Compound, Symmetry, Theory, Remark, Result, measured
K2Co3V2O10H2, "C2/m, No. 12", r²SCAN+U, -, C44 37.1 GPa; C55 22.8 GPa; C66 24.2 GPa; C15 -3.4 GPa; C25 -10.4 GPa; C35 -12.1 GPa, -
antimony(III) sulfate, "P21/c, No. 14", r²SCAN, -, C46 3.1 GPa, -
Zr2Sc3, "C2/c, No. 15", r²SCAN, -, C46 1.6 GPa, -
SnRuSc2, "P4/mmm, No. 123", r²SCAN, -, C11 206 GPa; C12 36.7 GPa; C13 75.9 GPa; C33 91.2 GPa; C44 40.0 GPa; C66 28.2 GPa, -
CuNbO3, R-3, r²SCAN, elastically unstable, C11 238 GPa; C12 145 GPa; C13 64.7 GPa; C33 135 GPa; C44 -5.6 GPa; C14 10.5 GPa, -
ZnCd2O3, "Imm2, No. 44", r²SCAN, -, C44 38.0 GPa; C55 34.3 GPa; C66 9.1 GPa, -
rock salt europium(II) telluride, -, r²SCAN+rVV10, -, C11 103 GPa; C12 4.9 GPa; C44 17.1 GPa, "C11 93.6 GPa (single crystal, 77.6 K, ultrasonic velocities), C12 6.7 GPa (single crystal, 77.6 K, ultrasonic velocities), C44 16.3 GPa (77.6 K)"
Ba3Zn2Ga4, C2/m, r²SCAN, -, C11 63.1 GPa; C12 20.8 GPa; C13 26.0 GPa; C22 81.7 GPa; C23 14.8 GPa; C33 74.6 GPa, -
Au3AgBa4, "Pm, No. 6", r²SCAN, -, C11 44.0 GPa; C12 27.0 GPa; C13 17.6 GPa; C22 47.4 GPa; C23 29.5 GPa; C33 44.9 GPa, -
GeNb2Te4, "P21/c, No. 14", r²SCAN+rVV10, -, C46 2.4 GPa, -
MgIr3S6O24, "R3, No. 146", r²SCAN, -, C15 6.4 GPa, -
beta-NaFeO2-type cadmium germanium nitride, -, r²SCAN, -, C11 253 GPa; C12 126 GPa; C13 84.5 GPa; C22 267 GPa; C23 112 GPa; C33 302 GPa, -
PaCs2Br2Cl4, "C2/m, No. 12", r²SCAN+rVV10, -, C44 6.3 GPa; C55 8.1 GPa; C66 6.8 GPa; C15 -1.1 GPa; C25 -0.5 GPa; C35 1.2 GPa, -
MnLaO4, "P21/c, No. 14", r²SCAN+U, -, C46 -10.6 GPa, -
Hf5NiSn3, P63/mcm, r²SCAN, -, C11 218 GPa; C12 101 GPa; C13 70.2 GPa; C33 220 GPa; C44 65.1 GPa, -
Au4ZrHf, "P4/mmm, No. 123", r²SCAN, elastically unstable, C11 173 GPa; C12 176 GPa; C13 129 GPa; C33 277 GPa; C44 62.9 GPa; C66 104 GPa, -
Li3B7O12, "P-1, No. 2", r²SCAN, -, C45 -2.4 GPa; C46 -5.3 GPa; C56 -11.9 GPa, -
Hf2CaTeO8, "Cmmm, No. 65", r²SCAN, -, C44 63.7 GPa; C55 99.3 GPa; C66 42.9 GPa, -
Cd(CH4N2S)2(SCN)2, P-1, r²SCAN+rVV10, -, C11 28.1 GPa; C12 17.7 GPa; C13 17.3 GPa; C22 27.9 GPa; C23 18.5 GPa; C33 45.7 GPa, -
Zr6CuZn5, Immm, r²SCAN, -, C44 64.3 GPa; C55 23.0 GPa; C66 63.9 GPa, -
C6H12O14P2Zn, "P-1, No. 2", r²SCAN+rVV10, -, C11 47.3 GPa; C12 21.2 GPa; C13 24.2 GPa; C22 80.5 GPa; C23 17.9 GPa; C33 39.2 GPa, -
alpha′-gallium sesquisulfide, "Cc, No. 9", r²SCAN, -, C11 77.1 GPa; C12 21.5 GPa; C13 17.8 GPa; C22 67.9 GPa; C23 14.4 GPa; C33 109 GPa, -
CuAl2-type Ta2Ni, I4/mcm, r²SCAN, -, C11 355 GPa; C12 200 GPa; C13 142 GPa; C33 406 GPa; C44 103 GPa; C66 83.3 GPa, -
Ti3ZnAl, Cmcm, r²SCAN, -, C44 98.4 GPa; C55 92.6 GPa; C66 98.1 GPa, -